DFT results

isotropic Eliashberg theory in r2SCAN gives Nb₂ZrC₃ in No. 164 an isotropic Eliashberg Tc of 10.5 K.
Eliashberg theory (on r2SCAN's linear response, with PBEsol's spin-orbit correction) predicts that HfNb3Zn in P4mm (spin-orbit: if heavy) has an isotropic Eliashberg Tc of 7.5 K, a superconducting transition temperature from anisotropic Eliashberg theory in r2SCAN, including any correction for spin-orbit coupling of 7.8 K, an electron-phonon coupling constant λ of 0.91, a r2SCAN logarithmically averaged phonon energy ħω_log, with the spin-orbit coupling correction if any of 13.3 meV, a Sommerfeld constant from r2SCAN with any spin-orbit coupling correction included of 20.53 mJ/(mol K²) and a clean-limit λL (r2SCAN, SOC-corrected where applicable) of 57 nm.
isotropic Eliashberg theory in r2SCAN gives TiN in No. 194 an isotropic Eliashberg Tc of 1.9 K. When TiN (rock-salt (B1), Fm-3m) is measured, the superconducting temperature is 5.6 K.
isotropic Eliashberg theory in r2SCAN predicts that ordered Hf₀.₅Zr₀.₅N in No. 123 has an isotropic Eliashberg Tc of 12.9 K.
Eliashberg theory (on r2SCAN's linear response, with PBEsol's spin-orbit correction) predicts that InPb in P63/mmc (spin-orbit: if heavy) has an isotropic Eliashberg Tc of 8.0 K, a superconducting transition temperature from anisotropic Eliashberg theory in r2SCAN, including any correction for spin-orbit coupling of 8.1 K, an electron-phonon coupling constant λ of 2.46, a r2SCAN logarithmically averaged phonon energy ħω_log, with the spin-orbit coupling correction if any of 3.7 meV, a Sommerfeld constant from r2SCAN with any spin-orbit coupling correction included of 8.27 mJ/(mol K²) and a clean-limit λL (r2SCAN, SOC-corrected where applicable) of 50 nm. Measurements on InPb (phase not stated) find a superconducting temperature of 6.65 K.
isotropic Eliashberg theory in r2SCAN gives Al₃Mg in No. 156 (spin-orbit: if heavy) an isotropic Eliashberg Tc of 1.7 K.
isotropic Eliashberg theory in r2SCAN predicts that Nb₃ZrScC₃N₂ in No. 160 (spin-orbit: if heavy) has an isotropic Eliashberg Tc of 14.9 K.
isotropic Eliashberg theory in r2SCAN gives rock salt SnAs in No. 225 an isotropic Eliashberg Tc of 1.6 K. When it is measured, the superconducting temperature is 3.6 K (roughly, from the resistivity, on a crystal).
isotropic Eliashberg theory in r2SCAN gives ScCa₂O₃ in No. 71 an isotropic Eliashberg Tc of 0.2 K.
isotropic Eliashberg theory in r2SCAN predicts that Ru₂HfSc₂La₂Ba₂As₂O₈ in No. 139 has an isotropic Eliashberg Tc of 3.2 K.
isotropic Eliashberg theory in r2SCAN predicts that Be₄Au₃Pd in No. 229 has an isotropic Eliashberg Tc of 2.9 K.
isotropic Eliashberg theory in r2SCAN predicts that V₂NbSi in No. 131 (spin-orbit: if heavy) has an isotropic Eliashberg Tc of 16.8 K.
Eliashberg theory (on r2SCAN's linear response, with PBEsol's spin-orbit correction) predicts that PtPdTe₂ in No. 164 (spin-orbit: if heavy) has an isotropic Eliashberg Tc of 3.2 K, a superconducting transition temperature from anisotropic Eliashberg theory in r2SCAN, including any correction for spin-orbit coupling of 3.3 K, an electron-phonon coupling constant λ of 0.79, a r2SCAN logarithmically averaged phonon energy ħω_log, with the spin-orbit coupling correction if any of 8.1 meV, a Sommerfeld constant from r2SCAN with any spin-orbit coupling correction included of 8.36 mJ/(mol K²) and a clean-limit λL (r2SCAN, SOC-corrected where applicable) of 54 nm.
isotropic Eliashberg theory in r2SCAN predicts that Ti3NbN4 in P-3m1 has an isotropic Eliashberg Tc of 4.0 K.
isotropic Eliashberg theory in r2SCAN gives ScGe in Cmcm an isotropic Eliashberg Tc of 0.0 K.
isotropic Eliashberg theory in PBEsol gives ordered Sr₀.₂₅Ca₀.₇₅AlSi in No. 187 an isotropic Eliashberg Tc of 8.4 K.
Eliashberg theory (on r2SCAN's linear response, with PBEsol's spin-orbit correction) gives Ta2H3 in Fdd2 (spin-orbit: if heavy) an isotropic Eliashberg Tc of 10.2 K, a superconducting transition temperature from anisotropic Eliashberg theory in r2SCAN, including any correction for spin-orbit coupling of 10.9 K, an electron-phonon coupling constant λ of 1.02, a r2SCAN logarithmically averaged phonon energy ħω_log, with the spin-orbit coupling correction if any of 16.8 meV, a Sommerfeld constant from r2SCAN with any spin-orbit coupling correction included of 7.59 mJ/(mol K²) and a clean-limit λL (r2SCAN, SOC-corrected where applicable) of 52 nm.
isotropic Eliashberg theory in r2SCAN gives Zr₂O₃ in No. 137 an isotropic Eliashberg Tc of 1.7 K.
isotropic Eliashberg theory in r2SCAN gives ZnCa₄Si₇ in No. 42 an isotropic Eliashberg Tc of 8.6 K.
isotropic Eliashberg theory in r2SCAN predicts that Be₂Pd in No. 139 (spin-orbit: if heavy) has an isotropic Eliashberg Tc of 2.6 K.
Eliashberg theory (on r2SCAN's linear response, with PBEsol's spin-orbit correction) predicts that Hg₃Na in No. 194 (spin-orbit: if heavy) has an isotropic Eliashberg Tc of 2.0 K, a superconducting transition temperature from anisotropic Eliashberg theory in r2SCAN, including any correction for spin-orbit coupling of 2.0 K, an electron-phonon coupling constant λ of 0.88, a r2SCAN logarithmically averaged phonon energy ħω_log, with the spin-orbit coupling correction if any of 3.8 meV, a Sommerfeld constant from r2SCAN with any spin-orbit coupling correction included of 5.21 mJ/(mol K²) and a clean-limit λL (r2SCAN, SOC-corrected where applicable) of 51 nm.
isotropic Eliashberg theory in r2SCAN predicts that TaTi₂HfN₄ in No. 164 has an isotropic Eliashberg Tc of 3.9 K.
Eliashberg theory (on r2SCAN's linear response, with PBEsol's spin-orbit correction) gives Ir₃Mg₂Si in No. 194 (spin-orbit: if heavy) an isotropic Eliashberg Tc of 11.0 K, a superconducting transition temperature from anisotropic Eliashberg theory in r2SCAN, including any correction for spin-orbit coupling of 11.5 K, an electron-phonon coupling constant λ of 1.58, a r2SCAN logarithmically averaged phonon energy ħω_log, with the spin-orbit coupling correction if any of 8.1 meV, a Sommerfeld constant from r2SCAN with any spin-orbit coupling correction included of 24.10 mJ/(mol K²) and a clean-limit λL (r2SCAN, SOC-corrected where applicable) of 118 nm.
isotropic Eliashberg theory in r2SCAN gives Al₃Zr₅ in No. 164 (spin-orbit: if heavy) an isotropic Eliashberg Tc of 1.8 K.